Computed values

BiO$_{3}$Ru [R3c, #161]; PBE; unit cell dimension a: 5.796 Å; lattice parameter c: 12.73 Å; crystal density: 9.631 g/cc; mean nearest-neighbour (NN) spacing: 2.129 Å; average distance between Ru and its 6 nearest neighbours: 2.073 Å
N$_{4}$ScTi$_{3}$ [R-3m, #166]; PBEsol; unit cell dimension a: 3.012 Å; lattice parameter c: 29.56 Å
O$_{2}$Si [P6$_{4}$22, #181]; PBE; unit cell dimension a: 5.107 Å; lattice parameter c: 5.588 Å; crystal density: 2.371 g/cc; mean nearest-neighbour (NN) spacing: 1.623 Å; average distance between Si and its 4 nearest neighbours: 1.623 Å [experiment: a = 4.999, c = 5.459 Å (β-quartz), density 2533 kg/m³ (β-quartz, high-temperature phase)]
ordered HfS$_{0.25}$Se$_{1.5}$Te$_{0.25}$ [Pm, #6], Br atom occupying a Se lattice site (site 4 of 6), on 1 of 12 sublattice sites; PBE+D3(BJ); unit cell dimension a: 6.428 Å; b-axis lattice constant: 3.701 Å; lattice parameter c: 12.40 Å; average distance from the dopant site to its 3 nearest neighbors: 2.788 Å; change in cell volume per atom: 0.126 %
PdTe$_{2}$ [Pa-3, #205], Cu atom occupying a Pd lattice site, on 1 of 8 sublattice sites; PBE; unit cell dimension a: 6.676 Å; average distance from the dopant site to its 6 nearest neighbors: 2.754 Å; change in cell volume per atom: -0.106 %
rhombohedral BaO$_{3}$Ti, Sb atom occupying a Ti lattice site, on 1 of 7 sublattice sites; PBEsol; unit cell dimension a: 5.658 Å; lattice parameter c: 6.934 Å; average distance from the dopant site to its 3 nearest neighbors: 2.003 Å; change in cell volume per atom: 0.187 %
delta3-MoN, In atom occupying a Mo lattice site (site 1 of 2), on 1 of 16 sublattice sites; LDA; unit cell dimension a: 5.694 Å; lattice parameter c: 5.618 Å; average distance from the dopant site to its 6 nearest neighbors: 2.277 Å; change in cell volume per atom: 1.671 %
Ge$_{3}$Si$_{2}$Sn [P3m1, #156], Ga atom occupying a Si lattice site (site 2 of 2), on 1 of 8 sublattice sites; PBE; unit cell dimension a: 4.085 Å; lattice parameter c: 10.17 Å; average distance from the dopant site to its 4 nearest neighbors: 2.476 Å; change in cell volume per atom: 0.118 %
Al$_{2}$CoRh [P4/mmm, #123], Ni atom occupying a Co lattice site, 25% Ni substitution; PBE; unit cell dimension a: 2.953 Å; lattice parameter c: 5.809 Å; average distance from the dopant site to its 8 nearest neighbors: 2.515 Å; change in cell volume per atom: 0.560 %
GaTeCl [Pnnm]; PBE+D3(BJ); unit cell dimension a: 5.828 Å; b-axis lattice constant: 14.30 Å; lattice parameter c: 4.100 Å; crystal density: 4.525 g/cc; mean nearest-neighbour (NN) spacing: 2.355 Å; average interlayer spacing: 7.150 Å [experiment: a = 5.852, b = 14.466, c = 4.082 Å (diffraction, on the paper's own axes); GaTeCl (phase not stated): density 4.17 g/cm³]
ordered In$_{2}$Si$_{0.5}$Ge$_{1.5}$O$_{7}$ [R-3m, #166], Ga atom occupying a Ge lattice site, on 1 of 6 sublattice sites; PBE; unit cell dimension a: 6.990 Å; lattice parameter c: 16.84 Å; average distance from the dopant site to its 6 nearest neighbors: 2.002 Å; change in cell volume per atom: 0.808 %
B-O$_{5}$Ta$_{2}$, N atom occupying an O lattice site (site 1 of 3), 5% N substitution; r2SCAN; unit cell dimension a: 12.92 Å; b-axis lattice constant: 4.875 Å; lattice parameter c: 5.545 Å; average distance from the dopant site to its 2 nearest neighbors: 1.982 Å; change in cell volume per atom: 0.782 %